Experimentally, MgH4O2Cl2 (C2/m) has a volume of 12.65 Å³/atom (298 K, diffraction). Calculations on MgH4O2Cl2 (C2/m) with r2SCAN yield a cell volume per atom of 12.6 Å^3/atom. Calculations on Mg6Au2Pd (P-3m1) with r²SCAN+SOC yield a density of electronic states g(E) within roughly 0.2 eV on either side of the Fermi level of 0.288 states/eV per atom. With v2-sregTM, we obtain for CuNiScLa (Amm2) a calculated Eg of 0.00 eV. Calculations on Cs2TlVSe4 (I-42m) (-1.5% uniaxial strain along [110]) with HSE06 yield a calculated Eg of 2.57 eV. Calculations on Nb3V4 (I4/mmm) with r2SCAN yield a density of electronic states g(E) within roughly 0.2 eV on either side of the Fermi level of 1.610 states/eV per atom. Calculations on Pb3SnSe4 (R-3m) with PET-OMAD-S (machine-learned potential) yield a ΔHf of -0.51 eV/atom. Calculations on ZnCuAgSiSe4 (I-4) with r2SCAN yield a lowest optical phonon frequency at Γ (imaginary shown as negative) of 42.75 1/cm, a directionally averaged lattice thermal conductivity κL at room temperature of 1.535 W/mK, a phonon thermal conductivity κph in the plane normal to c at room temperature of 1.552 W/mK, a lattice thermal conductivity κL along c at room temperature of 1.502 W/mK and an isotropic average of the lattice thermal conductivity tensor at room temperature in the absence of isotopic disorder of 1.544 W/mK. With r²SCAN+rVV10, we obtain for ZrTaSi2Te2 (Imma) a cell volume per atom of 21.8 Å^3/atom.